First-principles data

[revTPSS] MgHfO₃ (magnesium hafnate) [R3c], neutral native O interstitial, 40-atom cell, from the pure elements (remark: doubtful: it includes the strain energy of another functional's geometry): E_f = 1.56 eV
[RPBE] zinc-blende magnesium telluride: calculated VBM–CBM gap = 2.50 eV; vs measured: band gap 3.6 eV
[SCAN] KNaTe [F4̄3m]: mixing enthalpy with respect to Fm3̄m K₂Te and Fm3̄m Na₂Te = 49.01 meV atom⁻¹
[r2SCAN+rVV10] Co₄Pd₃, (100) slab, about 10 Å thick ({211} on the underlying cubic axes): near-Fermi-level density of states (DOS, window half-width ≈ 0.2 eV) = 0.819 states/eV per atom, spin polarization near the Fermi level = -68.88 %, highest spin magnetic moment among all atomic sites = 2.150 μ_B
[SCAN] ZrTa2C3 [P-3m1], N substituting for C (site 2 of 4), 1 in 18: near-Fermi-level density of states (DOS, window half-width ≈ 0.4 eV) = 0.266 states/eV per atom
[vdW-DF] Mg₁₇Tl₆Al₆ [C2] (remark: doubtful): near-Fermi-level density of states (DOS, window half-width ≈ 0.4 eV) = 0.336 states/eV per atom
[DFT (PBEsol)] ordered In₀.₅Al₀.₅N, (112̄0) slab, about 8 Å thick (on the ordered crystal's own axes), with Sc for the outermost In: ionization potential (IP) = 4.34 eV
[PBE+D3(BJ)] BiVP₂Br₂ [Pm], two-dimensional (2D) nanosheet, 2 layers: net spin moment = 0.03 μ_B/atom
[HSE06@PBE] lonsdaleite (C) [P63/mmc], (10-11) surface, 12.5 Å film, hydrogen-capped: electron affinity χ = 0.71 eV
[SCAN] Cr3Si-type Mo₃Al: near-Fermi-level density of states (DOS, window half-width ≈ 0.4 eV) = 0.404 states/eV per atom
[DFT (LDA)] AgAl [R3̄m] (remark: doubtful): mean Fermi velocity ⟨vF⟩ = 8.486 10⁵ m/s
[PET-OMAD-S (machine-learned potential)] (110) B2 rhodium aluminide surface [Pm3̄m], 12.7 Å film: E_surf = 1.90 J m⁻²